{"compound": "tetragonal PbTiO3", "space_group": "P4mm", "method": "r2SCAN+rVV10", "volume [Å³/atom]": 13, "observed": "volume 12.66 Å³/atom (90 K, diffraction)"}
{"compound": "Mn4Rh5As", "space_group": "P4/m", "method": "r2SCAN", "computed band gap [eV]": 0.0}
{"compound": "Cs4CoO3", "space_group": "Imm2", "method": "r2SCAN", "volume [Å³/atom]": 40}
{"compound": "stronalsite (Na2SrAl4Si4O16)", "method": "DD-r2SCANH with spin-orbit coupling", "computed band gap [eV]": 9.1}
{"compound": "CrSiO3", "space_group": "Pmma", "system": "double counting: following, kelvin: 600", "method": "PBEsol+DMFT at 600 K, paramagnetic", "gap of the paramagnet by DMFT [eV]": 3.7, "paramagnet's largest lasting local moment along one axis by DMFT [μB]": 3.9, "largest instantaneous local moment along one axis by DMFT [μB]": 3.95}
{"compound": "Na2GeS3", "space_group": "Cc", "method": "r2SCAN+rVV10", "computed least direct gap [eV]": 3.02}
{"compound": "GdFe2B2", "space_group": "I4/mmm", "method": "r2SCAN", "computed band gap [eV]": 0.0}
{"compound": "TmTe3", "space_group": "Cmcm", "method": "PBE", "formation energy [eV/atom]": -0.9}